First-principles data

1. HfTi3N4 (space group No. 12), (010) surface, 6.1 Å thick: DFT (LDA) calculated VBM–CBM gap 0.00 eV
2. PtNiGeSi (space group No. 25): WC calculated VBM–CBM gap 0.00 eV
3. Bi3SbSe3Te3, 2D sheet: revPBE calculated VBM–CBM gap 0.92 eV
4. quartz (SiO2) (space group No. 152): HSE06@PBE calculated VBM–CBM gap 7.53 eV; vs observed: band gap = 9.0 eV (quartz, approximate)
5. Al2Ga2Te2SeS (space group P3m1): PBE+D3(BJ) calculated VBM–CBM gap 0.72 eV
6. zinc-blende CdS (space group F-43m), (110) surface, 10.5 Å film: PBE0@PBE calculated VBM–CBM gap 3.10 eV; vs observed: bulk CdS (zincblende, F-43m): band gap = 2.53 eV (0 K, direct)
7. Ti3VCo8Sn4 (space group No. 221): WC calculated VBM–CBM gap 0.00 eV
8. Sb2Te3 (space group No. 166), 2D sheet, 1-layer: hybrid DFT (HSE06) calculated VBM–CBM gap 1.02 eV; vs observed: bulk Sb2Te3 (R-3m): band gap = 0.3 eV (300 K)
9. MgHgSe2 (space group No. 160), (11-20) surface, 6.4 Å thick: HSE06@PBE calculated VBM–CBM gap 2.23 eV
10. SrZn2N2 (space group No. 164), (11-20) surface, 7.1 Å thick: PBE+D3 calculated VBM–CBM gap 0.35 eV; vs observed: bulk SrZn2N2 (P-3m1): band gap = 1.6 eV (powder)
11. InAl5 (space group No. 12), (010) surface, 18.2 Å thick: DFT-PBE calculated VBM–CBM gap 0.00 eV
12. InGaAlAs3 (space group No. 6): HSE06@PBE calculated VBM–CBM gap 1.18 eV
13. Al8Sb3As3Bi2 (space group No. 42): HSE06@PBE calculated VBM–CBM gap 1.09 eV
14. CaCdF4 (space group No. 166), (11-20) surface, 7.6 Å thick: HSE06@PBE calculated VBM–CBM gap 6.14 eV
15. LuScO2Br2 (space group No. 99), 2D sheet, 2-layer-thick film: PBE+D3(BJ) calculated VBM–CBM gap 2.78 eV
16. HgZnSeTe (space group No. 160): HSEsol calculated VBM–CBM gap 0.49 eV
17. SnPtS4, sheet: HSE06@PBE calculated VBM–CBM gap 2.09 eV
18. cubic CsO4Cl, (001) surface, 16.2 Å thick: revTPSS calculated VBM–CBM gap 5.97 eV
19. Sr2CuO3 (space group No. 71), (100) surface, 3.6 Å thick: DFT-PBE calculated VBM–CBM gap 0.00 eV; vs observed: bulk Sr2CuO3 (single-chain cuprate, Immm): band gap = 1.5 eV
20. BaTeO3 (space group No. 11), (001) surface, 6.8 Å thick: HSE06@PBE calculated VBM–CBM gap 4.99 eV; vs observed: bulk BaTeO3 (P21/m): band gap = 3.7 eV (powder, diffuse reflectance)
21. zinc-blende InP, (110) surface, 10.5 Å thick: DFT-PBE calculated VBM–CBM gap 1.05 eV; vs observed: bulk InP (zincblende, F-43m): band gap = 1.42 eV (0 K)
22. GaAlNP (space group No. 156), (11-20) surface, 7.0 Å thick: DFT-PBEsol calculated VBM–CBM gap 1.07 eV
23. diamond cubic Si (space group No. 227): WC calculated VBM–CBM gap 0.52 eV; vs observed: band gap = 1.12 eV (adamantine, 300 K)
24. MgZnO2 (space group No. 156): HSEsol calculated VBM–CBM gap 3.41 eV; vs observed: Mg0.5Zn0.5O (alloy): band gap = 4.5 eV (film)